First-principles data

RbCdCl3 (Pnma, #62)
functional: r2SCAN+rVV10
hole mass (along a): 3.0 m_e
hole mass (along b): 3.6 m_e
hole mass (along c): 9.2 m_e

Sr2Rh3Ir (R-3m, #166)
functional: r²SCAN
log moment slope with log volume: 3.34
hydrostatic bulk modulus: 127 GPa

KCu4MgV3O13 (P2_1/m, #11)
functional: r²SCAN
volume: 12.0 Å³/atom
measured: volume = 12.12 Å³/atom (diffraction)

NbCoNiRh (Pmmm, #47)
functional: r²SCAN
interband ε2 (0.5 eV): 23
interband ε2 (0.75 eV): 23
interband ε2 (1 eV): 26
interband ε2 (1.25 eV): 38
interband ε2 (1.5 eV): 48
interband ε2 (2 eV): 47

Ta5Ga4 (P6_3/mcm, #193)
functional: r²SCAN
electrons per atom (filled shells, Ta 5d): 4.1
band centre from the Fermi level (filled shells, Ta 5d): -2.36 eV
electrons per atom (filled shells, Ga 4s): 1.0
band centre from the Fermi level (filled shells, Ga 4s): -7.28 eV
electrons per atom (filled shells, Ga 4p): 2.3
band centre from the Fermi level (filled shells, Ga 4p): -3.32 eV

Ca3Ag4In (P4/mmm, #123)
functional: r²SCAN
permittivity at 633 nm (ε1): -11
permittivity at 633 nm (ε2): 9.9

HfZr2Fe3 (P4/mmm, #123)
functional: r²SCAN
states at Fermi level with spin-orbit coupling: 0.37 per eV per atom
cohesive energy with spin-orbit coupling: 5.23 eV/atom

HfCrIr2 (P4/mmm, #123)
functional: r²SCAN
interband ε2 (3 eV): 23
interband ε2 (5 eV): 14

Ba2CaBi2 (P-3m1, #164)
functional: r2SCAN+rVV10
gap slope with pressure: 62.3 meV/GPa
calculated gap slope with log volume: -1.72 eV
calculated least direct gap slope with log volume: -1.72 eV
hydrostatic bulk modulus: 27.6 GPa

BaPdHfSe3 (Cmcm, #63)
functional: r²SCAN
electrons per atom (filled shells, Ba 5p): 6.0
band centre from the valence band top (filled shells, Ba 5p): -13.95 eV
electrons per atom (filled shells, Pd 4d): 9.3
band centre from the valence band top (filled shells, Pd 4d): -2.77 eV
electrons per atom (filled shells, Hf 5d): 2.7
electrons per atom (filled shells, Se 4p): 4.8

Rb2CoMnBr6 (P-1, #2)
functional: r2SCAN+U+rVV10
energy above hull: 27 meV/atom
density: 4.41 g/cm³

CdZnTe2 (R3m, #160)
functional: r2SCAN+rVV10
hole mass (in the ab plane): 0.38 m_e
hole mass (along c): 1.3 m_e